SnAg2SeSTe (Cc)
functional: r2SCAN
volume per atom: 28 A^3/atom

FeRh4 (I4/m)
functional: r2SCAN+rVV10
remark: not the ground state
D(E) averaged from about 0.2 eV below to about 0.2 eV above EF: 1.012 states/eV per atom
spin polarization near the Fermi level: 18.24 %
highest spin moment of any atom: 3.375 Bohr magnetons

BeHg3SeTe3 (Pmm2)
functional: PET-MAD-S 1.6+D3(BJ) (machine-learned potential)
minimum optical phonon frequency ω_min at the Γ point (imaginary modes negative): 20.46 cm^-1

Ga5RuSc (P4/mmm)
functional: HSE06
theoretical energy band gap: 0.0 eV

InMn2SbO6 (R3)
functional: r2SCAN
remark: not the ground state
highest spin moment of any atom: 4.338 Bohr magnetons
lab value: InMn2SbO6 (alloy, R3): ordered moment = 3.2 μB (for Mn, 2 K, neutron powder diffraction)

CdN6 (C2), uniaxial strain ε = +1.2% along [100]
functional: HSE06
theoretical energy band gap: 3.5 eV

Li2O (Fm-3m), ε_biax = -3% in the (110) plane
functional: DD-r2SCANH
theoretical lowest direct band-gap energy E_dir: 9.480 eV

ZnCdMgS3 (R3m), uniaxial strain ε = -1% along [11-20]
functional: PBEsol
static dielectric constant ε0: 9